Simulation summary

PBE run on Sr3ZrTi2O9 (P-3m1) finished: calculated direct gap E_g,dir = 2.481 eV
PBE0@PBE run on Cs2LiLaBr6 (Fm-3m), on the lattice of Cs2LiLaCl6 finished: calculated direct gap E_g,dir = 6.152 eV
GW (G₀W₀@PBE) run on CdI2-type NiO2, -0.5% (0001) biaxial strain finished: calculated direct gap E_g,dir = 1.789 eV
r2SCAN run on CsFeS2 (Immm), +1.5% [010] uniaxial strain finished: calculated direct gap E_g,dir = 1.643 eV
r2SCAN run on Ga3AlB2N6 (Cm) finished: calculated direct gap E_g,dir = 1.829 eV
r2SCAN run on NaHNb2O6 (R3) finished: calculated direct gap E_g,dir = 3.322 eV
HSE06@PBE run on SnGe2SiO8 (P3), at 5 GPa finished: calculated direct gap E_g,dir = 5.025 eV
PBE run on orthorhombic Ta3N5, +0.8% (001) biaxial strain finished: calculated direct gap E_g,dir = 1.438 eV
LDA (VWN) run on CaMg2Bi2 (P-3m1), uniaxially strained by +3% along [0001], zero transverse strain finished: calculated direct gap E_g,dir = 0.351 eV
PBE0@PBE run on BaSrZrHfO6 (Pmmm), 7.5 GPa finished: calculated direct gap E_g,dir = 6.123 eV
GW (G₀W₀@PBE) run on SnSi3C4 (P-43m), +1% uniaxial strain along [111], other dimensions held finished: calculated direct gap E_g,dir = 2.421 eV
HSE06 run on In2BAlN4 (I-4), (001) biaxial strain, ε_∥ = +2%, ε_⊥ = 0 finished: calculated direct gap E_g,dir = 2.359 eV
PBEsol run on NaAg3I4 (P-43m) finished: calculated direct gap E_g,dir = 1.686 eV
LDA run on kyanite (Al2SiO5), 4.5 GPa finished: calculated direct gap E_g,dir = 6.069 eV [observed: Al2SiO5 (kyanite, P-1) at ambient pressure: band gap = 9.4 eV (300 K, normal-incidence specular reflectance)]
HSE06 run on cubic CsGeI3 (Pm-3m) finished: calculated direct gap E_g,dir = 0.566 eV [observed: CsGeI3 (R3m): band gap = 1.6 eV]
GW (G₀W₀@PBEsol) run on ZnSe, +1.2% (001) biaxial strain finished: calculated direct gap E_g,dir = 2.195 eV [observed: unstrained ZnSe (F-43m): band gap = 2.67 eV (300 K, direct)]
HSE06@PBE run on ZnSnO2 (Pm) finished: calculated direct gap E_g,dir = 1.343 eV
PBE0@PBE run on defect chalcopyrite CdAl2Se4 (I-4), +2.4% (001) biaxial strain finished: calculated direct gap E_g,dir = 3.597 eV [observed: unstrained CdAl2Se4 (I-4): band gap = 3.08 eV (13 K, optical energy gap)]
GFN1-xTB (tight binding) run on W4Se7Te (Pm), (001) biaxial strain, ε_∥ = +1.6%, ε_⊥ = 0 finished: calculated direct gap E_g,dir = 1.422 eV
HSE06 run on Ge2Sc2S5 (P-3m1) finished: calculated direct gap E_g,dir = 1.370 eV
HSE03 run on InGaO3 (Cm), -3.6% [010] uniaxial strain finished: calculated direct gap E_g,dir = 2.689 eV [observed: unstrained InGaO3 (β-Ga2O3 type, C2/m): band gap = 3.3 eV (approximate)]
PBE run on ZnPtO3 (Cmcm), at 2 GPa finished: calculated direct gap E_g,dir = 1.415 eV
PBE run on InGaAl2O6 (R3) finished: calculated direct gap E_g,dir = 3.123 eV
GW (G₀W₀@PBE) run on HfZrSe4 (P-4m2) finished: calculated direct gap E_g,dir = 0.755 eV